Relaxed structures from a DFT study of Er on Ca's site in CaF2 (Fm-3m)

They can include metastable forms and reference structures, such as a clean host or a free molecule. Learned potentials proposed many of the starting structures, and made any amorphous part.

A periodic cell (Ca19ErF40, charge +1), relaxed in r2SCAN:
60
Lattice="-2.7192 5.4383 8.1575 8.1575 5.4383 2.7192 -8.1575 5.4383 -2.7192" pbc="T T T"
F -6.853 6.745 -1.419
F -4.113 4.077 -1.348
F -4.112 6.801 -1.348
Er 0.001 0.001 0.001
Ca -2.739 2.747 0.008
Ca -5.422 5.44 0.029
Ca 0.002 5.439 0
Ca -2.74 8.131 0.007
F -6.798 6.805 1.33
F -1.302 9.573 1.301
F 1.3 9.571 1.302
F -4.075 4.085 1.378
F -1.355 4.067 1.376
F 1.376 4.065 1.357
F -4.075 6.793 1.379
F -1.355 6.814 1.376
F 1.377 6.813 1.357
F -4.049 9.512 1.36
Ca 0.008 2.747 2.741
Ca -2.715 5.439 2.744
Ca 2.743 5.439 2.716
Ca 0.01 8.131 2.741
Ca -5.437 8.158 2.72
Ca -2.747 10.877 2.736
F 6.86 6.746 4.022
F -1.369 9.514 4.044
F 1.361 9.512 4.05
F -1.37 12.239 4.046
F -1.347 4.076 4.114
F 1.379 4.085 4.077
F -4.077 6.805 4.111
F -1.346 6.801 4.113
F 1.38 6.793 4.077
F 4.111 6.804 4.078
F -6.827 9.512 4.081
F -4.095 9.523 4.084
F -9.574 9.573 4.139
F -4.096 12.231 4.082
Ca 0.029 5.439 5.423
Ca -2.724 8.184 5.418
Ca 2.72 8.158 5.44
Ca -5.46 10.878 5.442
Ca -0.002 10.877 5.416
Ca -2.726 13.569 5.418
F 1.329 6.804 6.799
F -4.094 9.503 6.802
F -1.362 9.504 6.782
F 1.357 9.524 6.78
F 4.08 9.513 6.828
F 1.358 12.231 6.78
F -4.094 12.251 6.802
F -1.362 12.252 6.782
F -4.021 6.743 6.859
F -1.42 6.744 6.857
Ca 2.704 10.877 8.13
Ca 0.022 8.185 8.151
Ca 0.022 13.569 8.151
F 1.395 9.515 9.506
F 1.394 12.24 9.506
F 4.14 9.572 9.576

A periodic cell (Ca19ErF40, charge -1), relaxed in r2SCAN with forces of up to 0.12 eV/Å left:
60
Lattice="-2.7192 5.4383 8.1575 8.1575 5.4383 2.7192 -8.1575 5.4383 -2.7192" pbc="T T T"
F -4.104 4.081 -1.358
F -6.857 6.758 -1.396
F -4.105 6.797 -1.358
Ca -2.729 2.579 -0.001
Ca -5.435 5.439 -0.018
Ca -0.038 5.438 0.019
Ca -2.729 8.297 0
F 1.301 9.558 1.324
F -4.095 4.087 1.357
F -1.38 4.081 1.376
F 1.35 4.085 1.359
F -6.799 6.797 1.35
F -4.095 6.791 1.357
F -1.38 6.796 1.376
F 1.35 6.793 1.359
F -1.193 9.417 1.433
F -4.167 9.41 1.456
Ca -2.721 10.877 2.533
Ca -2.757 5.439 2.709
Ca 2.892 5.439 2.729
Er 7.871 5.439 2.71
Ca 0.048 2.789 2.758
Ca -5.47 8.117 2.768
Ca 0.048 8.089 2.758
F -1.345 9.527 4.043
F -1.345 12.228 4.044
F -1.365 4.086 4.091
F 1.366 4.096 4.115
F -4.094 6.795 4.09
F -1.364 6.792 4.091
F 1.365 6.782 4.115
F -6.835 9.519 4.091
F -4.102 9.533 4.078
F 1.359 9.519 4.07
F -9.59 9.555 4.092
F -4.102 12.221 4.077
F 3.992 6.906 4.176
F 6.964 6.898 4.153
Ca -2.709 8.227 5.367
Ca -0.009 10.877 5.429
Ca -2.71 13.527 5.369
Ca -0.016 5.439 5.454
Ca 2.687 8.199 5.487
Ca -5.449 10.877 5.46
F -3.926 6.894 6.706
F -1.432 6.761 6.811
F 1.323 6.796 6.811
F -4.098 9.517 6.805
F -1.385 9.521 6.783
F 1.316 9.525 6.801
F 4.063 9.52 6.81
F -4.099 12.236 6.806
F -1.385 12.233 6.783
F 1.316 12.229 6.801
Ca -0.067 8.118 8.136
Ca -0.068 13.636 8.136
Ca 2.703 10.877 8.328
F 1.259 9.414 9.423
F 4.23 9.423 9.425
F 1.259 12.341 9.423

A periodic cell (Ca19ErF40, atomic moments summing to 0.5 μB), relaxed in r2SCAN with forces of up to 0.24 eV/Å left:
60
Lattice="-2.7192 5.4383 8.1575 8.1575 5.4383 2.7192 -8.1575 5.4383 -2.7192" pbc="T T T"
F -4.095 4.075 -1.356
F -6.853 6.748 -1.411
F -4.095 6.799 -1.355
Ca -2.712 2.662 -0.001
Ca -5.425 5.436 -0.004
Ca -0.006 5.438 0.005
Ca -2.71 8.21 -0.001
F -6.785 6.8 1.342
F 1.306 9.564 1.308
F -4.069 4.08 1.356
F -1.354 4.076 1.37
F 1.374 4.075 1.362
F -4.07 6.793 1.357
F -1.356 6.797 1.369
F 1.375 6.796 1.363
F -4.098 9.46 1.403
F -1.228 9.459 1.397
Ca -2.707 10.873 2.635
Ca 0.04 2.765 2.749
Ca -2.722 5.436 2.719
Ca 2.808 5.438 2.719
Er 7.99 5.435 2.712
Ca -5.441 8.138 2.739
Ca 0.041 8.109 2.746
F -1.347 4.078 4.101
F 1.384 4.094 4.095
F -4.076 6.796 4.086
F -1.346 6.795 4.099
F 1.382 6.78 4.095
F 4.06 6.849 4.123
F 6.929 6.853 4.118
F -6.821 9.514 4.084
F -4.081 9.53 4.072
F -1.343 9.522 4.051
F 1.372 9.512 4.062
F -9.579 9.562 4.119
F -4.081 12.219 4.07
F -1.344 12.228 4.052
Ca 0.005 5.437 5.445
Ca -2.702 8.203 5.393
Ca -5.44 10.874 5.448
Ca 0.01 10.876 5.426
Ca -2.704 13.547 5.394
Ca 2.718 8.174 5.456
F -3.957 6.847 6.746
F -1.421 6.749 6.837
F 1.339 6.798 6.803
F -4.085 9.514 6.799
F -1.36 9.512 6.785
F 1.354 9.521 6.794
F 4.081 9.515 6.805
F -4.085 12.235 6.799
F -1.36 12.24 6.785
F 1.354 12.228 6.794
Ca -0.018 8.146 8.145
Ca -0.018 13.602 8.148
Ca 2.722 10.875 8.22
F 1.336 9.463 9.466
F 4.198 9.464 9.464
F 1.337 12.286 9.466

A periodic cell (Ca38ErF78, charge +1), relaxed in r2SCAN:
117
Lattice="-8.1575 5.4383 8.1575 -8.1575 -8.1575 5.4383 8.1575 5.4383 8.1575" pbc="T T T"
Er 0 0 0
F -1.302 -1.301 1.303
Ca -2.743 -0.001 2.745
F -1.361 1.367 4.046
F 1.363 1.365 4.045
F -4.075 -4.076 4.078
F -4.083 -1.362 4.082
F -1.361 -1.36 4.052
F -4.082 1.359 4.08
Ca -5.415 -5.412 5.438
Ca -2.718 -2.718 5.446
Ca -5.443 -0.008 5.438
Ca 0 0.003 5.432
Ca -2.717 2.721 5.436
Ca 2.718 2.722 5.437
F -6.857 -6.853 6.739
F -6.797 -4.104 6.796
F -4.079 -4.075 6.8
F -6.807 -1.36 6.798
F -4.08 -1.359 6.796
F -1.354 -1.36 6.798
F -6.798 1.383 6.797
F -4.079 1.357 6.795
F -1.359 1.36 6.78
F 1.36 1.36 6.782
F -4.108 4.077 6.794
F -1.37 4.084 6.794
F 1.37 4.083 6.794
F 4.109 4.076 6.797
F -6.857 4.135 6.856
Ca -2.718 0 8.147
Ca 0 2.726 8.144
Ca -8.157 -5.41 8.181
Ca -5.443 -2.71 8.156
Ca -8.158 0.005 8.159
Ca -5.415 2.693 8.156
Ca -2.724 5.438 8.157
Ca 2.724 5.438 8.156
F -9.515 -4.067 9.516
F -6.798 -4.068 9.518
F -4.082 -4.077 9.513
F -4.082 -1.356 9.513
F -1.362 -1.359 9.541
F -9.516 -1.342 9.519
F -6.798 -1.342 9.516
F -9.519 1.391 9.521
F -6.797 1.391 9.522
F -4.076 1.357 9.515
F -1.359 1.361 9.506
F 1.36 1.36 9.505
F -6.856 4.136 9.459
F -4.109 4.076 9.519
F -1.369 4.076 9.51
F 1.369 4.076 9.513
F 4.108 4.075 9.518
Ca 0 0.025 10.847
Ca -8.156 -2.707 10.883
Ca -2.744 -2.717 10.852
Ca -10.875 0.002 10.879
Ca -5.441 0.001 10.879
Ca -8.158 2.694 10.905
Ca -2.717 2.718 10.873
Ca 2.717 2.717 10.874
Ca -5.413 5.437 10.9
Ca -0.001 5.426 10.869
F -12.267 -1.356 12.234
F -9.527 -1.357 12.239
F -6.789 -1.357 12.242
F -4.049 -1.356 12.234
F -1.36 1.328 12.23
F 1.361 1.328 12.231
F -9.518 1.359 12.247
F -6.798 1.358 12.246
F -4.082 1.363 12.237
F -6.796 4.078 12.212
F -4.076 4.076 12.239
F -1.359 4.061 12.237
F 1.358 4.061 12.234
F -4.076 6.796 12.24
F -1.36 6.787 12.234
F 1.357 6.786 12.236
F -1.303 -1.417 12.294
Ca -8.158 -0.007 13.608
Ca -2.743 0.026 13.596
Ca -5.44 2.719 13.605
Ca 0 2.714 13.593
Ca -2.715 5.429 13.596
Ca -0.001 8.129 13.572
F -1.301 -1.415 14.897
F -12.266 -1.357 14.955
F -9.528 -1.365 14.958
F -6.788 -1.365 14.957
F -4.05 -1.358 14.959
F -1.36 1.336 14.955
F -9.517 1.359 14.97
F -6.799 1.359 14.973
F -4.078 1.362 14.958
F -6.804 4.079 14.954
F -4.077 4.078 14.957
F -1.351 4.079 14.954
F -4.079 6.794 14.952
F -1.361 6.823 14.956
F -1.3 9.572 15.012
Ca -10.876 -0.003 16.315
Ca -5.441 -0.002 16.317
Ca -8.158 2.716 16.32
Ca -2.715 2.728 16.314
Ca -5.44 5.437 16.307
Ca -2.743 8.132 16.314
F -9.521 1.355 17.707
F -6.797 1.353 17.706
F -4.076 1.361 17.672
F -6.796 4.079 17.7
F -4.075 4.081 17.67
F -4.083 6.795 17.675
Ca -5.415 2.72 19.007
F -6.856 4.021 20.449

A periodic cell (Ca19ErF40, charge +1), relaxed in HSE06:
60
Lattice="-2.7192 5.4383 8.1575 8.1575 5.4383 2.7192 -8.1575 5.4383 -2.7192" pbc="T T T"
F -6.845 6.755 -1.407
F -4.114 4.077 -1.348
F -4.113 6.8 -1.347
Er 0.001 0.001 0.001
Ca -2.741 2.751 0.008
Ca -5.421 5.439 0.034
Ca 0.001 5.439 0.001
Ca -2.742 8.127 0.007
F -6.799 6.805 1.332
F -1.312 9.562 1.311
F 1.311 9.561 1.313
F -4.075 4.086 1.38
F -1.355 4.068 1.376
F 1.377 4.067 1.357
F -4.074 6.792 1.38
F -1.355 6.812 1.376
F 1.377 6.811 1.357
F -4.05 9.511 1.358
Ca 0.008 2.751 2.743
Ca -2.713 5.439 2.745
Ca 2.744 5.439 2.714
Ca 0.008 8.127 2.743
Ca -5.437 8.158 2.72
Ca -2.751 10.878 2.736
F 6.848 6.756 4.031
F -1.37 9.516 4.043
F -1.37 12.239 4.044
F -1.347 4.077 4.116
F 1.38 4.086 4.076
F -4.076 6.805 4.108
F -1.347 6.801 4.115
F 1.381 6.792 4.076
F 4.108 6.805 4.077
F -6.825 9.511 4.082
F -4.097 9.524 4.083
F 1.359 9.512 4.052
F -9.563 9.561 4.129
F -4.098 12.23 4.082
Ca 0.034 5.439 5.423
Ca -2.724 8.19 5.416
Ca 2.72 8.158 5.44
Ca -5.461 10.878 5.444
Ca -0.004 10.877 5.415
Ca -2.725 13.565 5.416
F -4.03 6.755 6.846
F -1.407 6.756 6.847
F 1.332 6.805 6.801
F -4.094 9.505 6.802
F -1.362 9.506 6.782
F 1.357 9.524 6.779
F 4.082 9.512 6.826
F -4.093 12.249 6.803
F -1.362 12.25 6.782
F 1.357 12.231 6.779
Ca 2.704 10.877 8.125
Ca 0.024 8.19 8.152
Ca 0.024 13.565 8.152
F 1.397 9.516 9.507
F 1.396 12.239 9.506
F 4.13 9.561 9.565

A periodic cell (Ca19ErF40, charge -1), relaxed in HSE06:
60
Lattice="-2.7192 5.4383 8.1575 8.1575 5.4383 2.7192 -8.1575 5.4383 -2.7192" pbc="T T T"
F -4.107 4.086 -1.362
F -6.843 6.772 -1.385
F -4.107 6.792 -1.362
Ca -2.738 2.589 -0.001
Ca -5.431 5.439 -0.017
Ca -0.043 5.439 0.021
Ca -2.737 8.288 -0.001
F 1.315 9.544 1.335
F -4.098 4.09 1.356
F -1.378 4.088 1.377
F 1.346 4.084 1.362
F -6.798 6.8 1.353
F -4.098 6.787 1.356
F -1.378 6.789 1.377
F 1.346 6.793 1.362
F -4.169 9.413 1.455
F -1.203 9.396 1.455
Ca -2.728 10.877 2.541
Ca -2.756 5.439 2.701
Ca 2.888 5.439 2.727
Er 7.869 5.439 2.71
Ca 0.051 2.794 2.764
Ca -5.469 8.118 2.767
Ca 0.051 8.084 2.764
F -1.362 4.085 4.09
F 1.36 4.096 4.115
F -4.092 6.799 4.075
F -1.362 6.793 4.09
F 1.36 6.781 4.115
F -9.575 9.542 4.084
F -6.833 9.52 4.092
F -4.102 9.531 4.084
F -1.344 9.526 4.058
F 1.359 9.516 4.072
F -4.102 12.224 4.084
F -1.343 12.228 4.058
F 3.989 6.903 4.175
F 6.954 6.919 4.175
Ca -2.706 8.233 5.364
Ca -0.005 10.877 5.431
Ca -2.706 13.521 5.364
Ca -0.016 5.439 5.456
Ca 2.689 8.198 5.486
Ca -5.447 10.877 5.466
F -3.936 6.914 6.684
F -1.417 6.774 6.802
F 1.324 6.795 6.811
F -4.097 9.525 6.804
F -1.384 9.522 6.785
F 1.316 9.52 6.792
F 4.065 9.517 6.795
F -4.097 12.229 6.804
F -1.384 12.232 6.785
F 1.316 12.234 6.792
Ca -0.063 8.121 8.137
Ca -0.063 13.634 8.137
Ca 2.695 10.877 8.315
F 1.258 9.417 9.423
F 4.22 9.403 9.403
F 1.258 12.338 9.423

A periodic cell (Ca19ErF40, net moment 1 μB), relaxed in HSE06:
60
Lattice="-2.7192 5.4383 8.1575 8.1575 5.4383 2.7192 -8.1575 5.4383 -2.7192" pbc="T T T"
F -4.097 4.078 -1.357
F -6.842 6.763 -1.398
F -4.097 6.796 -1.357
Ca -2.72 2.676 -0.002
Ca -5.425 5.436 -0.002
Ca -0.007 5.437 0.007
Ca -2.718 8.197 -0.002
F -6.784 6.802 1.344
F 1.315 9.548 1.322
F -4.071 4.083 1.355
F -1.355 4.082 1.37
F 1.375 4.075 1.364
F -4.072 6.79 1.354
F -1.355 6.791 1.37
F 1.375 6.797 1.364
F -1.241 9.442 1.416
F -4.095 9.466 1.399
Ca -2.716 10.875 2.647
Ca -2.723 5.437 2.716
Ca 2.804 5.438 2.719
Er 7.998 5.435 2.714
Ca -5.437 8.139 2.736
Ca 0.039 2.77 2.754
Ca 0.039 8.103 2.753
F -1.344 4.078 4.1
F 1.382 4.093 4.095
F -4.075 6.799 4.075
F -1.344 6.795 4.1
F 1.381 6.78 4.095
F 4.062 6.846 4.118
F 6.916 6.87 4.135
F -9.567 9.548 4.108
F -6.817 9.512 4.084
F -4.082 9.53 4.073
F -1.345 9.523 4.06
F 1.373 9.51 4.064
F -4.082 12.221 4.073
F -1.345 12.227 4.06
Ca 0.008 5.436 5.447
Ca -2.703 8.208 5.388
Ca -5.442 10.875 5.449
Ca 0.012 10.875 5.427
Ca -2.702 13.542 5.389
Ca 2.72 8.172 5.454
F -3.968 6.864 6.729
F -1.41 6.764 6.827
F 1.34 6.799 6.803
F -4.086 9.521 6.8
F -1.359 9.512 6.786
F 1.355 9.52 6.79
F 4.083 9.512 6.795
F -4.086 12.229 6.799
F -1.358 12.238 6.787
F 1.355 12.23 6.789
Ca -0.012 8.15 8.146
Ca -0.012 13.6 8.147
Ca 2.718 10.875 8.203
F 4.189 9.448 9.447
F 1.34 9.469 9.468
F 1.34 12.281 9.467

A periodic cell (Ca19ErF40, charge +1), relaxed in DD-RSH-CAM:
60
Lattice="-2.7192 5.4383 8.1575 8.1575 5.4383 2.7192 -8.1575 5.4383 -2.7192" pbc="T T T"
F -6.847 6.754 -1.409
F -4.113 4.077 -1.347
F -4.113 6.8 -1.346
Er 0.001 0.002 0.001
Ca -2.741 2.751 0.008
Ca -5.422 5.439 0.034
Ca 0.001 5.439 0.001
Ca -2.742 8.127 0.007
F -6.799 6.805 1.332
F -1.311 9.563 1.309
F 1.309 9.562 1.312
F -4.075 4.086 1.378
F -1.356 4.068 1.377
F 1.377 4.067 1.357
F -4.075 6.792 1.379
F -1.356 6.812 1.376
F 1.377 6.811 1.357
F -4.05 9.512 1.359
Ca 0.007 2.751 2.743
Ca -2.713 5.439 2.745
Ca 2.744 5.439 2.715
Ca 0.008 8.127 2.744
Ca -5.437 8.158 2.719
Ca -2.751 10.878 2.736
F 6.849 6.754 4.029
F -1.371 9.515 4.044
F -1.371 12.239 4.045
F -1.346 4.077 4.115
F 1.379 4.086 4.077
F -4.076 6.805 4.107
F -1.346 6.801 4.114
F 1.38 6.792 4.077
F 4.108 6.805 4.077
F -6.824 9.511 4.081
F -4.096 9.524 4.082
F 1.359 9.512 4.052
F -9.564 9.563 4.131
F -4.097 12.23 4.082
Ca 0.034 5.439 5.423
Ca -2.724 8.189 5.415
Ca 2.72 8.158 5.44
Ca -5.461 10.878 5.443
Ca -0.004 10.877 5.415
Ca -2.726 13.565 5.415
F -4.028 6.754 6.848
F -1.408 6.754 6.849
F 1.332 6.804 6.8
F -4.095 9.505 6.802
F -1.362 9.505 6.782
F 1.358 9.524 6.78
F 4.082 9.512 6.826
F -4.094 12.249 6.802
F 1.358 12.231 6.78
F -1.362 12.25 6.782
Ca 2.704 10.877 8.125
Ca 0.025 8.189 8.152
Ca 0.024 13.565 8.152
F 1.396 9.516 9.506
F 1.396 12.239 9.505
F 4.132 9.562 9.567

A periodic cell (Ca19ErF40, charge -1), relaxed in DD-RSH-CAM:
60
Lattice="-2.7192 5.4383 8.1575 8.1575 5.4383 2.7192 -8.1575 5.4383 -2.7192" pbc="T T T"
F -4.105 4.089 -1.364
F -6.84 6.772 -1.386
F -4.105 6.789 -1.364
Ca -2.744 2.586 -0.001
Ca -5.431 5.439 -0.019
Ca -0.043 5.439 0.02
Ca -2.744 8.291 -0.001
F 1.317 9.544 1.333
F -4.098 4.091 1.353
F -1.379 4.09 1.376
F 1.341 4.084 1.365
F -6.798 6.799 1.354
F -4.098 6.786 1.353
F -1.379 6.787 1.376
F 1.341 6.793 1.365
F -4.178 9.41 1.461
F -1.19 9.39 1.464
Ca -2.735 10.877 2.538
Ca -2.757 5.439 2.698
Ca 2.891 5.439 2.725
Er 7.854 5.439 2.712
Ca 0.052 2.793 2.765
Ca -5.467 8.12 2.764
Ca 0.052 8.085 2.765
F -1.362 4.084 4.09
F 1.354 4.096 4.115
F -4.094 6.797 4.07
F -1.362 6.794 4.09
F 1.354 6.782 4.114
F -9.569 9.543 4.086
F -6.833 9.519 4.091
F -4.099 9.529 4.087
F -1.344 9.528 4.064
F 1.359 9.517 4.073
F -4.099 12.225 4.087
F -1.344 12.226 4.065
F 3.98 6.906 4.18
F 6.968 6.925 4.184
Ca -2.704 8.232 5.364
Ca -0.005 10.877 5.433
Ca -2.704 13.522 5.364
Ca -0.015 5.439 5.456
Ca 2.69 8.196 5.483
Ca -5.446 10.877 5.464
F -3.92 6.919 6.676
F -1.411 6.773 6.805
F 1.324 6.797 6.81
F -4.098 9.526 6.806
F -1.383 9.52 6.786
F 1.319 9.519 6.787
F 4.063 9.519 6.79
F -4.098 12.227 6.806
F -1.383 12.234 6.787
F 1.319 12.235 6.788
Ca -0.062 8.121 8.14
Ca -0.062 13.633 8.14
Ca 2.689 10.877 8.319
F 1.249 9.412 9.417
F 4.237 9.397 9.395
F 1.249 12.342 9.418

A periodic cell (Ca19ErF40, net moment 1 μB), relaxed in DD-RSH-CAM with forces of up to 0.11 eV/Å left:
60
Lattice="-2.7192 5.4383 8.1575 8.1575 5.4383 2.7192 -8.1575 5.4383 -2.7192" pbc="T T T"
F -4.104 4.083 -1.358
F -6.849 6.763 -1.397
F -4.103 6.797 -1.359
Ca -2.725 2.684 0
Ca -5.433 5.44 0.002
Ca -0.011 5.439 0.008
Ca -2.726 8.196 0
F 1.307 9.556 1.321
F -4.076 4.085 1.35
F -1.359 4.087 1.368
F 1.372 4.079 1.37
F -6.788 6.805 1.352
F -4.076 6.794 1.351
F -1.359 6.793 1.368
F 1.372 6.8 1.37
F -1.243 9.446 1.423
F -4.098 9.473 1.398
Ca -2.725 5.44 2.716
Ca 2.792 5.44 2.721
Er 7.989 5.444 2.72
Ca -5.439 8.145 2.735
Ca -2.723 10.878 2.659
Ca 0.033 2.766 2.751
Ca 0.034 8.113 2.753
F -1.345 4.081 4.098
F 1.375 4.093 4.097
F -4.079 6.8 4.07
F -1.346 6.799 4.097
F 1.376 6.786 4.097
F 4.059 6.845 4.117
F 6.914 6.872 4.142
F -6.824 9.517 4.087
F -4.084 9.529 4.076
F -1.351 9.526 4.072
F 1.37 9.513 4.07
F -9.575 9.557 4.115
F -4.084 12.227 4.076
F -1.351 12.23 4.073
Ca 0.003 5.44 5.447
Ca -2.705 8.206 5.397
Ca -5.442 10.878 5.449
Ca 0.006 10.878 5.432
Ca -2.704 13.55 5.396
Ca 2.719 8.173 5.454
F -3.967 6.866 6.727
F -1.415 6.762 6.833
F 1.334 6.801 6.807
F -4.092 9.525 6.801
F -1.361 9.515 6.794
F 1.353 9.522 6.795
F 4.079 9.518 6.79
F -4.092 12.232 6.801
F -1.361 12.241 6.795
F 1.353 12.234 6.795
Ca -0.016 8.156 8.151
Ca 2.712 10.878 8.199
Ca -0.015 13.6 8.152
F 4.19 9.451 9.447
F 1.337 9.475 9.474
F 1.337 12.282 9.474
